Computed values

| Formula | Symmetry | Case | Functional | Remark | Result | expt. |
|---|---|---|---|---|---|---|
| Ba3Y4O9 | R3 | under biaxial strain of -2% in the (10-10) plane | HSE06 | - | computed smallest direct gap 5.000 eV | unstrained Ba3Y4O9 (R3): band gap 5.59 eV (powder, diffuse reflectance) |
| Ag2InAlS2TeSe | P1 | - | PBEsol+D3 | - | computed smallest direct gap 0.836 eV | - |
| K5AuBi2 | R-3m | - | revM11 | - | computed smallest direct gap 4.612 eV | - |
| C20H18 | C2 | - | r²SCAN+D4 | - | computed smallest direct gap 3.364 eV | - |
| Cd5S4Se | I4/m | +1% uniaxial deformation along [001] | mBJ | - | computed smallest direct gap 1.703 eV | - |
| Ag2PbSiO4 | I-4 | - | HSE06 | - | computed smallest direct gap 2.765 eV | - |
| SnSi4 | I-4m2 | under biaxial strain of +2% in the (001) plane | HSE06 | - | computed smallest direct gap 0.731 eV | - |
| CuScBrI3 | P1 | - | HSE06 | - | computed smallest direct gap 3.745 eV | - |
| Pb2CdSSe2 | I4mm | - | v2-sregTM | - | computed smallest direct gap 0.997 eV | - |
| Pb2Zn2SeTe3 | P-4m2 | at 3 gigapascals | r²SCANh | doubtful: the step to a band edge, which was taken from another method's bands, may not hold here | computed smallest direct gap 1.400 eV | - |
| BaZnO2 | P3121 | under biaxial strain of -0.8% in the (10-10) plane | HSE06 | - | computed smallest direct gap 4.008 eV; energy relative to the unstrained cell 1.030 meV/atom; mean in-plane stress, positive in tension -1.008 GPa | - |
| LiAg2SbSe4 | P-42m | - | HSE06 | - | computed smallest direct gap 2.043 eV; hole mass (harmonic mean over directions) 0.921 m_e | - |
| MgTiS3 | C2/c | - | HSE06 | - | computed smallest direct gap 2.378 eV | - |
| MgPb5Se6 | R32 | - | r2SCAN | - | computed smallest direct gap 1.556 eV | - |
| NaCaTlSi | F-43m | - | HSE06 | - | computed smallest direct gap 0.372 eV | - |
| Ca2GaSe4 | P21/c | cell parameters taken from Ba2GaSe4 | HSE06 | - | computed smallest direct gap 2.438 eV | - |
| Cd3Pb3Se2Te4 | Cm | - | HSE06 | - | computed smallest direct gap 1.704 eV | - |
| Sr2TiPtO6 | Fm-3m | - | rSCAN | - | computed smallest direct gap 1.440 eV | - |
| V2O5 | C2/c | cell parameters taken from Ta2O5 | optB86b-vdW | - | computed smallest direct gap 1.568 eV | unstrained V2O5 (Pmmn): smallest direct gap 2.3 eV (powder, diffuse reflectance) |
| Ba3WO6 | Fm-3m | at 15 gigapascals | HSE06 | - | computed smallest direct gap 4.050 eV; hole mass (harmonic mean over directions) 0.653 m_e | - |
| AgAuCl4 | C2/m | +3% uniaxial deformation along [001] | PBEsol+D3(BJ) | - | computed smallest direct gap 0.829 eV | - |
| C5H6N2O5 | P-1 | at 1 GPa | HSE06+D3(BJ) | - | computed smallest direct gap 3.785 eV; hole mass (harmonic mean over directions) 2.014 m_e | - |
| C6H7N3OS | P21/c | at 1 gigapascals | r²SCAN+D3(BJ)-ATM | - | computed smallest direct gap 2.478 eV | - |
| CdZnSSe | P63mc | -1% biaxial strain in the (10-10) plane | PBEsol+U | - | computed smallest direct gap 1.156 eV | Cd0.5Zn0.5S0.5Se0.5 (wurtzite, P63mc): band gap 2.45 eV (film, 300 K, optical transmission) |
| HfSSe | C2/m | - | HSE06+D3(BJ) | - | computed smallest direct gap 1.500 eV | - |
| C17H22B10 | P-1 | - | DD-RSH-CAM | - | computed smallest direct gap 3.883 eV | - |
| LaCuOSe | P4/nmm | - | GW (G0W0 from HSE06) | - | computed smallest direct gap 2.744 eV | band gap 2.8 eV (ZrCuSiAs type) |
| beta-MgMoO4 | C2/m | -2.25% biaxial strain in the (001) plane | PBEsol0 | - | computed smallest direct gap 6.027 eV | unstrained MgMoO4 (C2/m): band gap 4.97 eV (single crystal, optical absorption edge) |
| Hf2TiS4Se2 | Cm | +1% equibiaxial strain in (001), other strain components zero | HSE06+D3 | - | computed smallest direct gap 1.214 eV; energy relative to the unstrained cell 1.905 meV/atom; mean in-plane stress, positive in tension 1.570 GPa | - |
| SnPt4S3Se7 | P3m1 | - | HSE06+D3(BJ) | - | computed smallest direct gap 1.128 eV | - |
| Al5PSb4 | R3m | +1.5% equibiaxial strain in (0001), other strain components zero | PBEsol | - | computed smallest direct gap 0.202 eV | - |
| Mg2SnS4 | I-42m | - | HSE06 | - | computed smallest direct gap 3.678 eV | Mg2SnS4 (orthorhombic, Pnma): band gap 2.05 eV (approximate) |